DFT results

Task: estimate the PBEsol result for orthorhombic ordered Si$_{0.5}$Ge$_{0.125}$Sn$_{0.375}$ (space group Cmm2) (+1.5% biaxial strain in the (001) plane) (remark: without LO-TO splitting).
Answer: highest zone-center phonon frequency 409 cm⁻¹

Task: estimate the PBEsol result for tetragonal EuTi$_2$Ir$_2$ (space group I4/mmm) (remark: without LO-TO splitting).
Answer: highest zone-center phonon frequency 295 cm⁻¹

Q: What does PBEsol give for hexagonal Ba$_2$CaCl$_6$ (space group P$\bar{6}$2m) (on the lattice of Ba2SrCl6) (remark: without LO-TO splitting)?
A: The highest zone-center phonon frequency is 225 cm⁻¹.

Task: estimate the PBEsol result for infinite-layer CaCuO$_2$ (-1% uniaxial strain along [100]) (remark: without LO-TO splitting).
Answer: highest zone-center phonon frequency 635 cm⁻¹
In the lab, CaCuO2 (infinite-layer, P4/mmm) shows a highest zone-centre phonon of 573 cm⁻¹ (film, 300 K, infrared reflectivity).

Task: estimate the PBEsol result for NiAs-type TiSe (+2% biaxial strain in the (11-20) plane) (remark: without LO-TO splitting).
Answer: highest zone-center phonon frequency 258 cm⁻¹

Q: What does rVV10 give for monoclinic ScSbSeTe$_2$ (space group C2/m) (remark: without LO-TO splitting)?
A: The highest zone-center phonon frequency is 235 cm⁻¹.

Task: estimate the HSE06 result for orthorhombic Ta$_2$PdSi$_2$ (space group Immm) (on the lattice of Zr2PdSi2) (remark: without LO-TO splitting).
Answer: highest zone-center phonon frequency 433 cm⁻¹

Task: estimate the PET-OMat-S (machine-learned potential) result for rhombohedral YTaC$_2$ (space group R$\bar{3}$m) (remark: without LO-TO splitting).
Answer: highest zone-center phonon frequency 654 cm⁻¹

Q: What does optB88-vdW give for orthorhombic Ca$_2$CuO$_3$ (space group Immm) (remark: without LO-TO splitting)?
A: The highest zone-center phonon frequency is 625 cm⁻¹.
Measurements on it find a highest zone-centre phonon of 670 cm⁻¹ (powder, FTIR transmission).

Q: What does r2SCAN give for InAl2PAs2 (space group Immm) (remark: without LO-TO splitting)?
A: The highest zone-center phonon frequency is 280 cm⁻¹.

Task: estimate the r2SCAN result for orthorhombic ordered Ba$_{0.5}$Sr$_{0.5}$PtO$_3$ (space group Amm2) (remark: without LO-TO splitting).
Answer: highest zone-center phonon frequency 630 cm⁻¹

Task: estimate the PBEsol result for Sc2OSeF2 (space group R-3m) (remark: without LO-TO splitting).
Answer: highest zone-center phonon frequency 601 cm⁻¹

Q: What does HSE06+D3(BJ) give for monoclinic ZrSe$_3$ (space group P2$_1$/m) (-1% uniaxial strain along [010]) (remark: without LO-TO splitting)?
A: The highest zone-center phonon frequency is 312 cm⁻¹.
When unstrained ZrSe3 (monoclinic quasi-1D ZrSe3, P21/m) is measured, the highest zone-centre phonon is 300 cm⁻¹ (Raman scattering).

Task: estimate the r2SCAN result for MgCd2Se2Te (space group Imm2) (remark: without LO-TO splitting).
Answer: highest zone-center phonon frequency 278 cm⁻¹

Q: What does MACE-MPA-0 (machine-learned potential) give for tetragonal MgInZr$_8$Au$_2$ (space group I4/mmm) (remark: without LO-TO splitting)?
A: The highest zone-center phonon frequency is 245 cm⁻¹.

Task: estimate the SevenNet-0 (machine-learned potential) result for tetragonal Sr$_2$AlO$_4$ (space group I4/mmm) (remark: without LO-TO splitting).
Answer: highest zone-center phonon frequency 574 cm⁻¹